First-principles data

r2SCAN+SOC gives monoclinic SrCd2Sn2 (P21/m) a ΔHf of -0.38 eV atom⁻¹.
RPA@r2SCAN gives NaAgGaBO4 (I-4) a ΔHf of -1.88 eV atom⁻¹.
DFT (PBEsol) gives tetragonal URuAl5 (P4/mmm) (remark: not the ground state) a ΔHf of -0.30 eV atom⁻¹.
DFT (PBEsol) predicts that scheelite-type LuPO4 has a ΔHf of -3.03 eV atom⁻¹. Experimentally, LuPO4 (I41/amd) has a formation enthalpy of -1956 kJ/mol (powder, 298.15 K, oxide-melt solution calorimetry).
rev-vdW-DF2 gives monoclinic H4ZnO2F2 (C2/m) a ΔHf of -1.51 eV atom⁻¹.
rev-vdW-DF2 predicts that rhombohedral Sb4Te3 (R-3m) has a ΔHf of -0.09 eV atom⁻¹.
BEEF-vdW predicts that rhombohedral CoAgSn6 (R-3) has a ΔHf of 0.10 eV atom⁻¹.
r2SCAN meta-GGA predicts that MgAg4As2 (R-3m) has a ΔHf of -0.07 eV atom⁻¹.
AM05 gives orthorhombic CaLaGaSn (Amm2) (remark: doubtful: it includes the strain energy of another functional's geometry) a ΔHf of -0.65 eV atom⁻¹.
DFT-LDA predicts that rhombohedral Zr3TaSe8 (R-3m) (remark: doubtful: it includes the strain energy of another functional's geometry) has a ΔHf of -1.15 eV atom⁻¹.
vdW-DF predicts that trigonal W2Ru (P-3m1) (remark: doubtful: it includes the strain energy of another functional's geometry) has a ΔHf of 0.23 eV atom⁻¹.
HSE06 hybrid DFT gives tetragonal Hf2AuAl (I4/mmm) a ΔHf of -0.41 eV atom⁻¹.